[MACE-MPA-0 (machine-learned potential)] GaBP2 in R3m, No. 160: volume = 16 Å³ per atom
[bond-order (force field)] wurtzite CdTe in P63mc, +2% biaxial strain in the (11-20) plane: volume = 35 Å³ per atom; vs expt.: unstrained CdTe (F-43m): volume = 34.01 Å³/atom (diffraction)
[LDA] SnGeO2 in P4/nmm: volume = 15 Å³ per atom
[PBEsol] InGaPAs in P3m1: volume = 24 Å³ per atom
[PET-OMat-S (machine-learned potential)] Ta2O5 in Pmmn, +1.5% biaxial strain in the (001) plane: volume = 15 Å³ per atom; vs expt.: unstrained Ta2O5 (Pmmm): volume = 12.73 Å³/atom (diffraction)
[PBE] Mg2TiGeO6 in R3, No. 146, +1.6% biaxial strain in the (0001) plane: volume = 11 Å³ per atom
[PBE] Li2HCl in P4/mbm, No. 127: volume = 14 Å³ per atom
[PET-MAD-S 1.6 (machine-learned potential)] Sc2AlN3 in Immm, No. 71: volume = 10 Å³ per atom